{"formula": "ZnAgCu2", "sg": "#6", "xc": "PET-OMAD-S (machine-learned potential)", "remark": "without LO-TO splitting", "maximum zone-center phonon frequency (no LO-TO splitting) [cm⁻¹]": 225}
{"formula": "AuK", "sg": "#225", "xc": "PBEsol", "remark": "without LO-TO splitting", "maximum zone-center phonon frequency (no LO-TO splitting) [cm⁻¹]": 98}
{"formula": "RhBa2", "sg": "#164", "case": "at the lattice parameters of Ba2Au", "xc": "SOGGA", "remark": "without LO-TO splitting", "maximum zone-center phonon frequency (no LO-TO splitting) [cm⁻¹]": 93}
{"formula": "In2Al2PAsSb2", "sg": "#8", "case": "-1% axial strain in the [100] direction", "xc": "HSE06", "remark": "without LO-TO splitting", "maximum zone-center phonon frequency (no LO-TO splitting) [cm⁻¹]": 360}
{"formula": "BiSbSTe2", "sg": "#8", "case": "-1% axial strain in the [010] direction", "xc": "PET-OMAD-S+D3(BJ) (machine-learned potential)", "remark": "without LO-TO splitting", "maximum zone-center phonon frequency (no LO-TO splitting) [cm⁻¹]": 224}
{"formula": "Y2RuNiZn", "sg": "Imm2", "case": "+2% biaxial strain in the (001) plane, other dimensions held", "xc": "PBEsol", "remark": "without LO-TO splitting", "maximum zone-center phonon frequency (no LO-TO splitting) [cm⁻¹]": 190}
{"formula": "GaPdO2", "sg": "#194", "xc": "SevenNet-l3i5 (machine-learned potential)", "remark": "without LO-TO splitting", "maximum zone-center phonon frequency (no LO-TO splitting) [cm⁻¹]": 698}
{"formula": "Li4RbCsBr6", "sg": "#12", "case": "at the lattice parameters of CsRbLi4Cl6", "xc": "PBEsol", "remark": "without LO-TO splitting", "maximum zone-center phonon frequency (no LO-TO splitting) [cm⁻¹]": 410}
{"formula": "ScZrP2", "sg": "R-3m", "xc": "PET-OMAD-S (machine-learned potential)", "remark": "without LO-TO splitting", "maximum zone-center phonon frequency (no LO-TO splitting) [cm⁻¹]": 356}
{"formula": "AlSb", "sg": "#216", "case": "+1.6% (110) biaxial strain", "xc": "PBEsol", "remark": "without LO-TO splitting", "maximum zone-center phonon frequency (no LO-TO splitting) [cm⁻¹]": 306, "lab value": "unstrained AlSb (F-43m): highest zone-centre phonon 319 cm⁻¹ (infrared reststrahlen reflectivity)"}
{"formula": "CuFe2MnN", "sg": "#123", "xc": "PBEsol", "remark": "without LO-TO splitting", "maximum zone-center phonon frequency (no LO-TO splitting) [cm⁻¹]": 635}
{"formula": "Na2ScInI4Br2", "sg": "P-1", "xc": "r2SCAN", "remark": "without LO-TO splitting", "maximum zone-center phonon frequency (no LO-TO splitting) [cm⁻¹]": 225}